- Y2In [P63/mmc], +1.2% uniaxial strain along [1-100]: GGA-PBEsol density of states within about 0.2 eV of the Fermi level 1.373 states/eV per atom, energy relative to the unstrained cell 0.520 meV/atom, uniaxial stress, positive in tension 0.578 GPa
- W2IrNi [Pmm2, no. 25]: HISS volume 13.8 Å³/atom
- WFe2ScN [P4/mmm, no. 123]: r2SCAN+SOC density of states within about 0.4 eV of the Fermi level 0.527 states/eV per atom, largest spin moment on one atom 2.426 μB, largest orbital moment on one atom, in size 0.078 μB
- InGa4Sb5 [I-4m2, no. 119]: r2SCAN meta-GGA density 5.538 g/cm³, mean distance to the nearest neighbour 2.679 Å, lattice constant a 4.397 Å, lattice constant c 31.10 Å, mean distance from the Sb site to its 4 nearest neighbours 2.694 Å
- Ga5N2P2As [R3m], on the lattice of Al5N2P2As: DFT-LDA calculated band gap 0.00 eV
- wolframite-type NiMoO4 [P2/c, no. 13], biaxially strained by -3% in the (001) plane, cell otherwise fixed: HSE06 hybrid DFT (remark: not the ground state) net magnetic moment 0.33 μB/atom
- ceria (CeO2) [Fm-3m, no. 225], -0.8% (001) biaxial strain: PBEsol+SOC calculated smallest direct gap 2.029 eV; vs experiment: unstrained CeO2 (fluorite, Fm-3m): smallest direct gap = 3.37 eV (powder, diffuse reflectance)
- NbTi3C4 [Cmmm, no. 65]: SCAN+rVV10 volume 10.4 Å³/atom
- LuPdCuSn [F-43m, no. 216]: HSE06 hybrid DFT (remark: without LO-TO splitting) highest zone-center phonon frequency 141 cm-1
- CaWS4 [I4_1/a, no. 88]: r2SCAN meta-GGA hole mass (harmonic mean over directions) 1.313 m_e
- NaAuH2 [R-3m, no. 166]: GGA-PBEsol lowest optical phonon at the zone centre (negative if imaginary) 142.0 cm⁻¹, mean electronic relative permittivity 6.650, long-wavelength refractive index (mean over directions) 2.579
- InAl3Ga3P4Sb3 [Cm], -1.5% biaxial strain in the (001) plane: SevenNet-0+D3(BJ) (machine-learned potential) volume 23.6 Å³/atom